Calculated properties

ZnSc2S4 thiospinel by r2SCAN+D3 -> heat of formation -1.9 eV per atom
orthorhombic barium aluminum arsenide Ba3AlAs3 (space group Cmce, No. 64) by r2SCAN+rVV10 -> heat of formation -1.3 eV per atom
BaSrHf2O6 (space group Pmma) by r2SCAN+rVV10 -> heat of formation -3.7 eV per atom
tetragonal strontium manganese ruthenium oxide Sr2MnRuO6 (space group P4/mcc, No. 124) by r²SCAN -> heat of formation -2.3 eV per atom
tetragonal lithium yttrium telluride LiYTe2 (space group I41/amd, No. 141) by r²SCAN -> heat of formation -1.5 eV per atom
RbBr3 (space group I4/mcm) by r²SCAN -> heat of formation -1.0 eV per atom; vs measured: RbBr3 (Pnma): formation enthalpy = -100 kcal/mol (298 K)
monoclinic Rb2CO3 (space group C2/c, No. 15) by GGA-PBE -> heat of formation -1.7 eV per atom; vs measured: Rb2CO3 (P21/c): formation enthalpy = -1136 kJ/mol (298 K)
orthorhombic beryllium vanadium fluoride BeVF4 (space group Cmcm, No. 63) by r2SCAN+U -> heat of formation -3.2 eV per atom
K2Pb2O3 (space group I213) by GGA-PBE -> heat of formation -1.3 eV per atom
C40 TaGe2 by r²SCAN -> heat of formation -0.2 eV per atom
ScSbO4 (space group I-4m2) by r²SCAN -> heat of formation -2.5 eV per atom
cubic MnNiCuIn intermetallic (space group F-43m, No. 216) by r²SCAN -> heat of formation -0.1 eV per atom
trigonal cesium rubidium potassium sulfide CsRb2KS4 (space group P3m1, No. 156) by r2SCAN+rVV10 -> heat of formation -1.1 eV per atom
tetragonal silver selenide Ag2Se (space group P42/m, No. 84) by r²SCAN -> heat of formation -0.1 eV per atom; vs measured: Ag2Se (P212121): formation enthalpy = -38 kJ/mol (298 K)
orthorhombic potassium nickel oxide K2NiO3 (space group Cmcm, No. 63) by r2SCAN+U -> heat of formation -1.2 eV per atom
trigonal titanium nitride Ti2N (space group P-3m1, No. 164) by r²SCAN -> heat of formation -1.4 eV per atom; vs measured: Ti2N (P42/mnm): formation enthalpy = -397.4 kJ/mol (handbook value quoted as experimental)
Sr3Ca2N10 (space group C2/m) by GGA-PBE -> heat of formation -0.5 eV per atom
C15 ErPt2 by GGA-PBE -> heat of formation -1.1 eV per atom; vs measured: formation enthalpy = -323.3 kJ/mol (powder, direct synthesis calorimetry)
monoclinic copper manganese fluoride CuMn2F6 (space group C2, No. 5) by r2SCAN+U -> heat of formation -2.6 eV per atom
orthorhombic lithium manganese oxide LiMnO2 (space group Pmma, No. 51) by r2SCAN+U -> heat of formation -2.1 eV per atom; vs measured: LiMnO2 (Pmmn): formation enthalpy = -839.4 kJ/mol (powder, 300 K)
NaOH (space group P4/nmm) by r2SCAN+rVV10 -> heat of formation -1.4 eV per atom; vs measured: NaOH (rhombic, Cmcm): formation enthalpy = -425 kJ/mol (298 K)
rhombohedral NaAl(BF4)F3 (space group R3, No. 146) by r²SCAN -> heat of formation -3.3 eV per atom
hexagonal La2CdAl3 intermetallic (space group P6/mmm, No. 191) by r²SCAN -> heat of formation -0.5 eV per atom
Fe11O16 (space group P1) by r2SCAN+U -> heat of formation -1.6 eV per atom
monoclinic cesium silver fluoride Cs2Ag3F6 (space group C2/m, No. 12) by r2SCAN+rVV10 -> heat of formation -1.9 eV per atom
tetragonal yttrium zinc germanide Y2ZnGe (space group I-4m2, No. 119) by BEEF-vdW -> heat of formation -0.6 eV per atom
cubic antiperovskite Rb3OBr by r2SCAN+rVV10 -> heat of formation -1.5 eV per atom
Ti2Nb3 (space group C2/m) by GGA-PBE -> heat of formation 0.1 eV per atom
CsCd4Bi3 (space group P4/mmm) by r2SCAN+rVV10 -> heat of formation -0.2 eV per atom
cubic cesium silver lanthanum chloride Cs2AgLaCl6 (space group Fm-3m, No. 225) by r²SCAN -> heat of formation -2.2 eV per atom
rhombohedral calcium europium nitride CaEu3N2 (space group R3m, No. 160) by r²SCAN -> heat of formation -0.9 eV per atom
tetragonal UOs2Be2 intermetallic (space group I4/mmm, No. 139) by r²SCAN -> heat of formation -0.2 eV per atom